DFT results

| formula | symmetry | case | theory | result | measured |
|---|---|---|---|---|---|
| Zr6Os4Hg3 | I4/mmm | - | DFT-r2SCAN | magnetic moment 0.0 μB per atom | - |
| Ni2SeS | R3m | - | DFT-r2SCAN | bulk elastic modulus 73 GPa | - |
| GaIrO3 | R-3 | - | DFT-r2SCAN | ε∞ (r2SCAN) 6.35 | - |
| Ni2PtSi6 | Immm | - | DFT (LDA) | atomic volume 14 A^3/atom | - |
| Ca15Ti15Tc2O48 | P1 | (001)-oriented surface | DFT-r2SCAN | surface formation energy 1.2 J/m^2 | - |
| cubic ZnS | - | - | HSE06+D3 | computed energy band gap 3.5 eV | band gap = 3.7 eV (295 K, optical transmission) |
| Ir3Au2B2 | P63/mmc | - | DFT-r2SCAN | atomic volume 13 A^3/atom | - |
| Li2Ni2Mo3O12 | P-1 | - | r²SCAN+U | modulus of rigidity 26 GPa; E 70 GPa | - |